{"compound": "ordered EuS0.5Te0.5", "space_group": "No. 123", "method": "DFT-PBE", "remark": "doubtful", "electronic density of states near the Fermi level (within about 0.2 eV) [states/eV per atom]": 0.594, "electron spin polarization in an energy window around E_F [%]": 85.27}
{"compound": "Pb2CO3Br2", "space_group": "No. 127", "system": "P = 7.5 GPa", "measured": "Pb2CO3Br2 (P4/mbm) at ambient pressure: volume = 19.67 Å³/atom (diffraction)", "method": "DFT-PBEsol", "mean atomic volume [Å³/atom]": 17.2}
{"compound": "rock-salt CdTe", "space_group": "Fm-3m", "system": "-4.5% biaxial strain in the (001) plane, other dimensions held", "measured": "CdTe (F-43m): band gap = 1.4 eV (p-type electrode)", "method": "PBE+D3(BJ)", "theoretical band gap [eV]": 0.00}
{"compound": "CoCuC2", "space_group": "No. 38", "system": "P = 4.5 GPa", "method": "RPBE", "remark": "doubtful: the run may have ended in a false, metastable or unconverged electronic or spin state", "electronic density of states near the Fermi level (within about 0.2 eV) [states/eV per atom]": 0.569, "mean Fermi velocity ⟨v_F⟩ [10⁵ m/s]": 2.932}
{"compound": "TaPO5", "space_group": "No. 15", "method": "WC", "conduction-band effective mass [m₀]": 0.81}
{"compound": "Fe2PtPd3Ni2", "space_group": "No. 38", "method": "DFT-PBEsol", "mean atomic volume [Å³/atom]": 13.0}
{"compound": "Th2S3-type Ti2O3", "system": "+3% (001) biaxial strain", "method": "GFN1-xTB (tight binding)", "E_strained − E_unstrained [meV atom⁻¹]": 15.01, "⟨σ_∥⟩ (tension positive) [GPa]": 8.489}
{"compound": "GePS3", "space_group": "No. 7", "method": "r2SCAN+rVV10", "directional harmonic mean hole mass ⟨1/m_h*⟩⁻¹ [m₀]": 1.373}
{"compound": "Zr2V3N5", "space_group": "No. 166", "method": "MACE-MPA-0 (machine-learned potential)", "mean atomic volume [Å³/atom]": 10.1}
{"compound": "Ga4TeSeS2", "space_group": "No. 156", "system": "uniaxially strained by +1% along [1-100]", "method": "PBE+D3(BJ)", "lattice parameter along the a axis [Å]": 3.802, "lattice parameter c [Å]": 15.70, "crystallographic density D_x [g/cm3]": 4.673, "mean NN distance [Å]": 2.449, "shortest center-to-vertex distance in the Se coordination polyhedron [Å]": 2.484, "longest Se–neighbour distance in the first coordination sphere [Å]": 2.491}
{"compound": "W4SSe7", "space_group": "Pm", "method": "MACE-MPA-0+D3(BJ) (machine-learned potential)", "mean atomic volume [Å³/atom]": 20.4}
{"compound": "Ga6P5As", "space_group": "P3m1", "system": "+1% biaxial strain in the (0001) plane", "method": "DFT-PBE", "lattice parameter along the a axis [Å]": 3.951, "lattice parameter c [Å]": 19.28, "crystallographic density D_x [g/cm3]": 4.130, "mean NN distance [Å]": 2.404, "shortest center-to-vertex distance in the As coordination polyhedron [Å]": 2.447, "longest As–neighbour distance in the first coordination sphere [Å]": 2.489}
{"compound": "filled skutterudite LaFe4P12", "system": "-2.4% [111] uniaxial strain, lateral dimensions fixed", "method": "DFT-PBE", "remark": "doubtful", "E_strained − E_unstrained [meV atom⁻¹]": 8.270}
{"compound": "ordered Ge0.5Si0.5O2", "space_group": "No. 187", "system": "P = 4 GPa", "method": "LAK", "remark": "doubtful", "directional harmonic mean hole mass ⟨1/m_h*⟩⁻¹ [m₀]": 2.475}
{"compound": "ordered Sn0.125Ge0.125Si0.75", "space_group": "No. 160", "method": "DFT (LDA)", "heat of formation [eV/atom]": 0.07}
{"compound": "IrWO4", "space_group": "No. 65", "system": "P = 5 GPa", "method": "LAK", "theoretical band gap [eV]": 0.00}
{"compound": "ordered SnS0.5Se0.5", "space_group": "No. 31", "system": "uniaxially strained by +0.5% along [001]", "method": "vdW-DF-C09", "conduction-band effective mass [m₀]": 0.17}
{"compound": "LiAgIn2S4", "space_group": "I-4", "method": "PET-OMAD-S (machine-learned potential)", "remark": "without LO-TO splitting", "highest-frequency Γ mode without LO–TO splitting [cm^-1]": 359}
{"compound": "La2ScFeO6", "space_group": "No. 123", "method": "DFT (LDA)", "theoretical band gap [eV]": 0.00}
{"compound": "orthorhombic ZnGeN2", "system": "-1.5% (001) biaxial strain", "measured": "unstrained ZnGeN2 (Pna21): band gap = 3.42 eV (powder)", "method": "DFT-PBE", "theoretical band gap [eV]": 1.82}
{"compound": "HfSiO4", "space_group": "No. 216", "measured": "HfSiO4 (I41/amd): Young's modulus = 297 GPa (powder, nanoindentation)", "method": "PET-MAD-S 1.6+D3(BJ) (machine-learned potential)", "G_H [GPa]": 20.11, "VRH-averaged elastic modulus E [GPa]": 56.84, "c11 [GPa]": 126.8, "c12 [GPa]": 100.9, "c44 [GPa]": 26.98}
{"compound": "Pb6SnSe7", "space_group": "No. 139", "method": "DFT-PBE", "mean atomic volume [Å³/atom]": 29.8}
{"compound": "NbMoCN", "space_group": "No. 156", "method": "DFT-PBEsol", "lattice parameter along the a axis [Å]": 2.906, "lattice parameter c [Å]": 5.746, "crystallographic density D_x [g/cm3]": 8.493, "mean NN distance [Å]": 2.189}
{"compound": "HgCdSnSe2S2", "space_group": "No. 5", "method": "HSE06@PBE", "theoretical E_g (direct) [eV]": 1.638}
{"compound": "SrCo2P2", "space_group": "No. 139", "measured": "volume = 16.71 Å³/atom (diffraction)", "method": "DFT-PBEsol", "mean atomic volume [Å³/atom]": 15.8}
{"compound": "CrTe2", "system": "two-dimensional (2D) nanosheet, -0.8% uniaxial strain along the shortest lattice vector", "method": "DFT-r2SCAN", "WF [eV]": 5.41}
{"compound": "Ba2TiSnO6", "space_group": "No. 123", "system": "+2.4% [001] uniaxial strain, lateral dimensions fixed", "method": "rigid-ion Morse (force field)", "E_strained − E_unstrained [meV atom⁻¹]": 5.644, "uniaxial stress (tension positive) [GPa]": 5.379}
{"compound": "Zr2TiPtSi4", "space_group": "No. 6", "system": "+2% (001) biaxial strain", "method": "DFT-r2SCAN", "electronic density of states near the Fermi level (within about 0.2 eV) [states/eV per atom]": 0.469, "E_strained − E_unstrained [meV atom⁻¹]": 2.770, "⟨σ_∥⟩ (tension positive) [GPa]": 1.961}
{"compound": "ordered Ge0.25Si0.75", "space_group": "No. 115", "system": "with the lattice vectors of SnSi3", "method": "DFT-PBEsol", "theoretical band gap [eV]": 0.42}
{"compound": "Nb2S5", "space_group": "No. 12", "method": "DFT-PBE", "lattice parameter along the a axis [Å]": 9.837, "lattice parameter b [Å]": 8.314, "lattice parameter c [Å]": 6.746, "crystallographic density D_x [g/cm3]": 2.651, "mean NN distance [Å]": 2.303, "∠(a, c) of the conventional cell [deg]": 128.2}
{"compound": "ordered Sc0.5In0.5N", "space_group": "No. 123", "method": "DFT-PBE", "K_0 [GPa]": 177}
{"compound": "Hf3Ge3Si6N16", "space_group": "P1", "method": "HSE06@PBE", "theoretical band gap [eV]": 4.34}